Computed values

We ran DFT (PBEsol) on Co6FeHf2 (C2/m, no. 12) and found that its ΔE_f is -0.3 eV atom⁻¹.

We ran HSE06 hybrid DFT on KIO2F2 (Pca2_1, no. 29) and found that its ΔE_f is -1.4 eV atom⁻¹. Measurements on it find a formation enthalpy of -876.5 kJ/mol (298 K, solution calorimetry).

We ran DFT (PBEsol) on Sn2Si3GeSe12 (P1, no. 1) and found that its ΔE_f is -0.3 eV atom⁻¹.

We ran DFT (PBEsol) on InCu2LaGe (P4/nmm, no. 129) and found that its ΔE_f is -0.5 eV atom⁻¹.

When TaHf2Te6 (C2/m, no. 12) is calculated with r2SCAN meta-GGA (remark: doubtful: it includes the strain energy of another functional's geometry), the ΔE_f is -0.8 eV atom⁻¹.

We ran DFT-LDA on a 2D slab of ordered MgBr0.5I1.5 (Pm, no. 6) (layer number N = 1) (remark: doubtful: it includes the strain energy of another functional's geometry) and found that its ΔE_f is -1.5 eV atom⁻¹.

When Pd3Rh4PtAg4 (Cm) is calculated with DFT (PBEsol), the ΔE_f is 0.1 eV atom⁻¹.

We ran r2SCAN+rVV10 on TlSe-type TlS (remark: doubtful: it includes the strain energy of another functional's geometry) and found that its ΔE_f is -0.4 eV atom⁻¹. As measured, it has a formation enthalpy of -52.72 kJ/mol (298 K).

When Nb4Sr3Ba2O15 (P3m1, no. 156) is calculated with MACE-MPA-0 (machine-learned potential), the ΔE_f is -3.0 eV atom⁻¹.

When CdSnZn2Te4 (C2/m) is calculated with PET-OMat-S (machine-learned potential), the ΔE_f is -0.2 eV atom⁻¹.

We ran r2SCAN+D3(BJ) on Bi5SbS4Te5 (P3m1, no. 156) and found that its ΔE_f is -0.3 eV atom⁻¹.

We ran DFT (PBEsol) on BaSrNiH4 (Cmcm) and found that its ΔE_f is -0.4 eV atom⁻¹.

We ran r2SCAN meta-GGA on SnMgKRbTe4 (I222, no. 23) and found that its ΔE_f is -0.9 eV atom⁻¹.

When Re5Ta2 (C2/m, no. 12) is calculated with DFT (PBEsol), the ΔE_f is 0.0 eV atom⁻¹.

When Cu3PtNiSc3 (P-62c, no. 190) is calculated with DFT-LDA (remark: doubtful: it includes the strain energy of another functional's geometry), the ΔE_f is -0.4 eV atom⁻¹.

When Ga2AlS3 (Cm, no. 8) is calculated with PBEsol+D3(BJ) (remark: doubtful: it includes the strain energy of another functional's geometry), the ΔE_f is -0.8 eV atom⁻¹.

We ran rVV10 on V4Se3S5 (Cm) and found that its ΔE_f is -0.9 eV atom⁻¹.

When CuCo (R-3m, no. 166) is calculated with r2SCAN+rVV10 (remark: doubtful: it includes the strain energy of another functional's geometry), the ΔE_f is 0.0 eV atom⁻¹.

We ran HSE06 hybrid DFT on Au2Zr (I4/mmm, no. 139) (remark: doubtful: it includes the strain energy of another functional's geometry) and found that its ΔE_f is -0.6 eV atom⁻¹.

We ran PET-OMAD-S (machine-learned potential) on InIr4Ca2Ge3 (P-4m2, no. 115) and found that its ΔE_f is -0.5 eV atom⁻¹.

We ran TM on Mn4NbTi3 (Pmmm, no. 47) (remark: doubtful: it includes the strain energy of another functional's geometry) and found that its ΔE_f is -0.2 eV atom⁻¹.

We ran PET-MAD-S 1.6 (machine-learned potential) on Zn3AuMg4 (R-3m, no. 166) and found that its ΔE_f is -0.2 eV atom⁻¹.

We ran PET-MAD-S 1.6 (machine-learned potential) on AuIrBa2Ge (P4/nmm, no. 129) and found that its ΔE_f is -0.7 eV atom⁻¹.

When Ta3NbPt12 (Fmm2) is calculated with r2SCAN+D3(BJ) (remark: doubtful: it includes the strain energy of another functional's geometry), the ΔE_f is -0.8 eV atom⁻¹.

We ran DFT (PBEsol) on fluorite-type Sn2Pt and found that its ΔE_f is -0.5 eV atom⁻¹.

When InAu4Ca5 (P4/mmm, no. 123) is calculated with HSE06 hybrid DFT (remark: doubtful: it includes the strain energy of another functional's geometry), the ΔE_f is -0.7 eV atom⁻¹.

When V2NbHfC4 (R3m, no. 160) is calculated with HSE06 hybrid DFT, the ΔE_f is -0.6 eV atom⁻¹.

We ran DFT (PBEsol) on LiLa2O3H (Immm) and found that its ΔE_f is -2.6 eV atom⁻¹.

When Hf5Ti3C2N4 (P1) is calculated with PET-OMAD-S (machine-learned potential), the ΔE_f is -1.4 eV atom⁻¹.

When PdSr2O4 (Pbam, no. 55) is calculated with HSE06 hybrid DFT, the ΔE_f is -1.8 eV atom⁻¹.

When SnAg2 (I4/mmm, no. 139) is calculated with HSE06 hybrid DFT (remark: doubtful: it includes the strain energy of another functional's geometry), the ΔE_f is 0.0 eV atom⁻¹.

When RhCo3 (Pm-3m) is calculated with r2SCAN meta-GGA (remark: doubtful), the ΔE_f is 0.0 eV atom⁻¹.